DFT results

## Ca5MnO6 (C2/m), temperature: 300
Boltzmann equation in r2SCAN results
remark: without scattering by spins
mean lattice thermal conductivity at 300 K by the Boltzmann equation in r2SCAN: 4.77 W/(m K)
lattice thermal conductivity in r2SCAN at 300 K in the worst direction: 4.68 W/(m K)
ratio of the best direction's lattice thermal conductivity to the worst's at 300 K by the Boltzmann equation in r2SCAN: 1.04

## Rb2LiTbCl6 (Fm-3m)
r2SCAN meta-GGA results
energy of formation: -2.4 eV/atom

## Sn2SeS (Pmn21)
r2SCAN+rVV10 results
net moment: 0.0 μB/atom

## SiS2 (P21/c)
HSE06 hybrid DFT results
calculated least direct gap: 4.35 eV

## orthorhombic InVO4
HSE06+D3 results
calculated band gap: 4.8 eV

## Cd2SnGeAs4 (I-4)
HSE06 hybrid DFT results
calculated band gap: 0.4 eV

## MgO
r2SCAN meta-GGA results
electronic permittivity: 3.00
lowest optical vibration: 399 cm⁻¹
highest vibration at Γ, with the longitudinal shift: 719 cm⁻¹
polar coupling factor 1/ε∞ − 1/ε0: 0.231
observed: electronic permittivity 2.95 (square of refractive index)

## spinel MnGa2O4
r2SCAN+U results
Debye mean of the sound speeds: 3.89 km/s
highest sound speed in any direction: 7.41 km/s
lowest sound speed in any direction: 2.78 km/s
acoustic impedance of a polycrystal: 39.7 MRayl
least lattice thermal conductivity at 300 K by Cahill's model: 1.27 W/(m K)

## ThNi2P2 (P4/nmm)
r2SCAN+rVV10 results
energy of formation: -1.1 eV/atom

## Sr2CoTeO6 (P21/c)
r2SCAN+U results
remark: without LO-TO splitting
top optical phonon: 724 cm-1
observed: highest zone-centre phonon 753 cm⁻¹ (powder, 295 K, unpolarised Raman scattering)

## Cu5SnO4(BO3)2 (P21/c)
r2SCAN+U results
density: 5.55 g/cm³
energy above competing phases: 22 meV/atom

## BeAl2S4 (I-42m)
r2SCAN meta-GGA results
shear modulus: 39 GPa
Young's modulus: 96 GPa

## Rb2SiP2 (Ibam)
r2SCAN+rVV10 results
energy of formation: -0.6 eV/atom

## TiSn2O4 (P42/mbc), gap: own, wavelength: 589, thickness: 500
r2SCAN meta-GGA results
calculated height of the onset of absorption above the band gap: 0.06 eV
calculated Kane energy of the transition across the least direct gap: 0.26 eV
refractive index at 589 nm: 2.71
birefringence at 589 nm: 0.070

## Ba2Ti3O8 (100) surface (P4bm)
r2SCAN meta-GGA results
remark: perhaps lowered by a distortion
surface energy: 0.8 J/m2

## AuSbS (Pca21)
r2SCAN+D4 results
density: 7.73 g/cm³
energy above competing phases: 32 meV/atom